Calculated properties

Sc3Si4Zn4 (space group Immm), uniaxial strain ε = -2.4% along [010]
functional: r2SCAN
lattice parameter a: 4.018 angstrom
b-axis lattice constant: 6.390 angstrom
c: 13.80 angstrom
ρ_calc: 4.770 g cm⁻³
average nearest-neighbor distance: 2.525 angstrom
d_min(Zn–first shell): 2.384 angstrom

RuPd3Ge4 (space group Pm), +1% biaxial strain in the (001) plane
functional: r2SCAN
lattice parameter a: 5.861 angstrom
b-axis lattice constant: 3.380 angstrom
c: 6.404 angstrom
ρ_calc: 9.304 g cm⁻³
average nearest-neighbor distance: 2.485 angstrom
d_min(Ru–first shell): 2.442 angstrom

CS14 (space group R-3m), at 1.5 GPa
functional: r²SCAN+D3(BJ)
lattice parameter a: 10.39 angstrom
c: 11.17 angstrom
ρ_calc: 2.200 g cm⁻³
average nearest-neighbor distance: 1.953 angstrom
d_min(C–first shell): 1.551 angstrom
longest C–X distance (X = first-shell neighbor): 1.551 angstrom
lab value: CS14 (R-3m) at ambient pressure: a = 10.668, c = 11.551 Å (diffraction)

C9H5N (space group P-1)
functional: r²SCAN+D3(BJ)
lattice parameter a: 3.761 angstrom
b-axis lattice constant: 8.776 angstrom
c: 10.18 angstrom
ρ_calc: 1.300 g cm⁻³
average nearest-neighbor distance: 1.147 angstrom
d_min(C–first shell): 1.081 angstrom

Br3CsMn (space group P6_3/mmc), -1% equibiaxial strain in (0001)
functional: PBEsol
remark: not the ground state
lattice parameter a: 7.469 angstrom
c: 6.419 angstrom
ρ_calc: 4.579 g cm⁻³
average nearest-neighbor distance: 2.868 angstrom
d_min(Mn–first shell): 2.651 angstrom
longest Mn–X distance (X = first-shell neighbor): 2.651 angstrom
lab value: unstrained Br3CsMn (CsNiCl3 type, P63/mmc): a = 7.609 Å, density = 4.34 g/cm³ (X-ray density)

As4HfNi8Zr (space group Cmmm), +2% equibiaxial strain in (100)
functional: r2SCAN
lattice parameter a: 9.725 angstrom
b-axis lattice constant: 10.13 angstrom
c: 3.797 angstrom
ρ_calc: 9.222 g cm⁻³
average nearest-neighbor distance: 2.409 angstrom
d_min(Ni–first shell): 2.334 angstrom

Cd2OSe (space group I-42d), at 8 GPa
functional: HSE06
remark: doubtful: two programs disagree under PBEsol
lattice parameter a: 5.523 angstrom
c: 10.46 angstrom

CoSiSm (space group P4/nmm), at p = 6 GPa
functional: PBEsol
lattice parameter a: 3.816 angstrom
c: 6.768 angstrom
ρ_calc: 7.997 g cm⁻³
average nearest-neighbor distance: 2.478 angstrom
d_min(Si–first shell): 2.251 angstrom
longest Si–X distance (X = first-shell neighbor): 2.251 angstrom
lab value: CoSiSm (PbFCl type, P4/nmm) at ambient pressure: a = 4.01, c = 6.776 Å

TiSSe (space group I212121), -1% uniaxial strain along [010]
functional: PBEsol
lattice parameter a: 5.470 angstrom
b-axis lattice constant: 5.449 angstrom
c: 10.20 angstrom
ρ_calc: 3.471 g cm⁻³
average nearest-neighbor distance: 2.303 angstrom
d_min(Ti–first shell): 2.262 angstrom

Cd5Hg2Te7 (space group R3m), -1.5% equibiaxial strain in (0001)
functional: r2SCAN
lattice parameter a: 4.575 angstrom
c: 80.47 angstrom
ρ_calc: 6.341 g cm⁻³
average nearest-neighbor distance: 2.823 angstrom
d_min(Cd–first shell): 2.820 angstrom
longest Cd–X distance (X = first-shell neighbor): 2.837 angstrom

C4H4As8 (space group P2_1/c), at p = 4 GPa
functional: r²SCAN+D3(BJ)
lattice parameter a: 8.503 angstrom
b-axis lattice constant: 5.838 angstrom
c: 11.60 angstrom
ρ_calc: 4.511 g cm⁻³
average nearest-neighbor distance: 1.622 angstrom
d_min(As–first shell): 1.919 angstrom

C5H5FIN (space group P2_1/m), at p = 4.5 GPa
functional: HSE06+D3
lattice parameter a: 6.499 angstrom
b-axis lattice constant: 5.602 angstrom
c: 7.794 angstrom
ρ_calc: 2.681 g cm⁻³
average nearest-neighbor distance: 1.204 angstrom
d_min(C–first shell): 1.075 angstrom

MgNi4Y (space group F-43m)
functional: PBEsol
lattice parameter a: 6.905 angstrom
ρ_calc: 7.020 g cm⁻³
average nearest-neighbor distance: 2.567 angstrom
lab value: a = 7.023 Å (C15b, 298 K, phase in as-cast multiphase alloy, some Cu on Ni sites, XRD Rietveld refinement)

Pt2S6Zr (space group C2/m), uniaxial strain ε = -1% along [010]
functional: HSE06+D3
lattice parameter a: 13.40 angstrom
b-axis lattice constant: 3.530 angstrom
c: 8.016 angstrom
ρ_calc: 6.143 g cm⁻³
average nearest-neighbor distance: 2.396 angstrom
d_min(S–first shell): 2.345 angstrom

Ag2O3Si (space group P2_12_12_1), +1.5% equibiaxial strain in (001)
functional: r2SCAN
lattice parameter a: 4.618 angstrom
b-axis lattice constant: 7.089 angstrom
c: 9.886 angstrom
ρ_calc: 5.989 g cm⁻³
average nearest-neighbor distance: 1.822 angstrom
d_min(Ag–first shell): 2.143 angstrom
lab value: Ag2O3Si (P212121): a = 4.527, b = 7.108, c = 9.959 Å (diffraction, on the paper's own axes); unstrained Ag2O3Si (orthorhombic, P212121): density = 6070 kg/m³

Ti4SnC2Se (space group P-6m2), at 10 GPa
functional: r2SCAN
lattice parameter a: 3.156 angstrom
c: 12.46 angstrom
ρ_calc: 6.385 g cm⁻³
average nearest-neighbor distance: 2.274 angstrom
d_min(Sn–first shell): 2.886 angstrom
longest Sn–X distance (X = first-shell neighbor): 3.156 angstrom

Pd2Pb (space group P63/mmc), -1% biaxial strain in the (0001) plane
functional: r2SCAN
lattice parameter a: 4.613 angstrom
c: 5.800 angstrom
ρ_calc: 13.05 g cm⁻³
average nearest-neighbor distance: 2.742 angstrom
d_min(Pd–first shell): 2.663 angstrom
longest Pd–X distance (X = first-shell neighbor): 3.033 angstrom

Ga2Mn5Si (space group I4/mmm)
functional: PBEsol
remark: doubtful: the cells may be in different spin or electronic states, so their differences needn't come from the stated change
lattice parameter a: 3.716 angstrom
c: 13.85 angstrom
ρ_calc: 7.678 g cm⁻³
average nearest-neighbor distance: 2.508 angstrom

FeIrNiV (space group Pmmm), +1% equibiaxial strain in (001)
functional: PBEsol
remark: doubtful
lattice parameter a: 3.628 angstrom
b-axis lattice constant: 3.683 angstrom
c: 3.616 angstrom
ρ_calc: 12.30 g cm⁻³
average nearest-neighbor distance: 2.561 angstrom
d_min(V–first shell): 2.561 angstrom

CN4Si2 (space group Aea2), uniaxial strain ε = +1% along [010]
functional: HSE06
lattice parameter a: 5.450 angstrom
b-axis lattice constant: 14.04 angstrom
c: 4.847 angstrom
ρ_calc: 2.224 g cm⁻³
average nearest-neighbor distance: 1.492 angstrom
d_min(N–first shell): 1.202 angstrom
lab value: CN4Si2 (Aea2): a = 5.44, b = 13.58, c = 4.81 Å (powder, diffraction, on the paper's own axes)

SnSe (space group P21/m)
functional: rVV10
lattice parameter a: 4.392 angstrom
b-axis lattice constant: 4.315 angstrom
c: 6.266 angstrom
ρ_calc: 5.777 g cm⁻³
average nearest-neighbor distance: 2.798 angstrom
β (conventional cell): 106.9 degrees
lab value: SnSe (orthorhombic, Pnma): density = 6.179 g/cm³ (300 K)

In5LiS4Se4 (space group P-42m), uniaxial strain ε = -1% along [110]
functional: r2SCAN
lattice parameter a: 5.667 angstrom
c: 11.68 angstrom
ρ_calc: 4.538 g cm⁻³
average nearest-neighbor distance: 2.499 angstrom
d_min(Li–first shell): 2.443 angstrom
longest Li–X distance (X = first-shell neighbor): 2.445 angstrom

B5N3As2 (space group Cm), -1% biaxial strain in the (001) plane
functional: r2SCAN
lattice parameter a: 9.458 angstrom
b-axis lattice constant: 2.878 angstrom
c: 7.165 angstrom
ρ_calc: 4.780 g cm⁻³
average nearest-neighbor distance: 1.669 angstrom
d_min(As–first shell): 1.948 angstrom

Cs2MnF5 (space group P4/mmm), +1.5% biaxial strain in the (001) plane
functional: PBEsol
remark: not the ground state
lattice parameter a: 6.378 angstrom
c: 4.244 angstrom
ρ_calc: 3.999 g cm⁻³
average nearest-neighbor distance: 2.211 angstrom
d_min(Mn–first shell): 1.865 angstrom
longest Mn–X distance (X = first-shell neighbor): 1.865 angstrom
lab value: unstrained Cs2MnF5 (P4/mmm): a = 6.42, c = 4.229 Å (298 K, X-ray diffraction)

Ge2SSe (space group Pmn21)
functional: r²SCAN+rVV10
lattice parameter a: 3.705 angstrom
b-axis lattice constant: 10.74 angstrom
c: 4.489 angstrom
ρ_calc: 4.763 g cm⁻³
average nearest-neighbor distance: 2.481 angstrom
d_min(S–first shell): 2.425 angstrom

Co2Cu5Al (space group R-3m)
functional: PBEsol
lattice parameter a: 2.538 angstrom
c: 49.48 angstrom
ρ_calc: 8.347 g cm⁻³
average nearest-neighbor distance: 2.512 angstrom
d_min(Cu–first shell): 2.500 angstrom
longest Cu–X distance (X = first-shell neighbor): 2.577 angstrom

BGaZr4 (space group P4/mcc), at p = 2.5 GPa
functional: r2SCAN
lattice parameter a: 6.360 angstrom
c: 5.364 angstrom
ρ_calc: 6.819 g cm⁻³
average nearest-neighbor distance: 2.631 angstrom
d_min(Ga–first shell): 2.682 angstrom
longest Ga–X distance (X = first-shell neighbor): 2.861 angstrom

BaBiCuTe3 (space group Cmcm)
functional: r2SCAN
lattice parameter a: 4.523 angstrom
b-axis lattice constant: 14.71 angstrom
c: 11.66 angstrom
ρ_calc: 6.785 g cm⁻³
average nearest-neighbor distance: 2.893 angstrom

W4Se5S3 (space group Cm)
functional: r²SCAN+D3(BJ)
lattice parameter a: 26.32 angstrom
b-axis lattice constant: 3.250 angstrom
c: 5.619 angstrom
ρ_calc: 8.656 g cm⁻³
average nearest-neighbor distance: 2.455 angstrom
β (conventional cell): 101.7 degrees

RbCrTeO6 (space group P312), at 5 GPa
functional: HSE06
lattice parameter a: 5.047 angstrom
c: 5.861 angstrom
ρ_calc: 4.638 g cm⁻³
average nearest-neighbor distance: 1.952 angstrom

PbSnO3 (space group Fd-3m), at 6 GPa
functional: r2SCAN
lattice parameter a: 10.48 angstrom
ρ_calc: 8.627 g cm⁻³
average nearest-neighbor distance: 2.143 angstrom
shortest interatomic distance involving Pb: 2.563 angstrom
lab value: PbSnO3 (phase not stated) at ambient pressure: density = 8.1 g/cm³; PbSnO3 (Fd-3m) at ambient pressure: a = 10.719 Å (diffraction)

CuNiO2 (space group Pmmm), uniaxial strain ε = -0.5% along [010]
functional: r2SCAN
lattice parameter a: 2.801 angstrom
b-axis lattice constant: 2.856 angstrom
c: 15.21 angstrom
ρ_calc: 6.317 g cm⁻³
average nearest-neighbor distance: 1.890 angstrom
d_min(Ni–first shell): 1.864 angstrom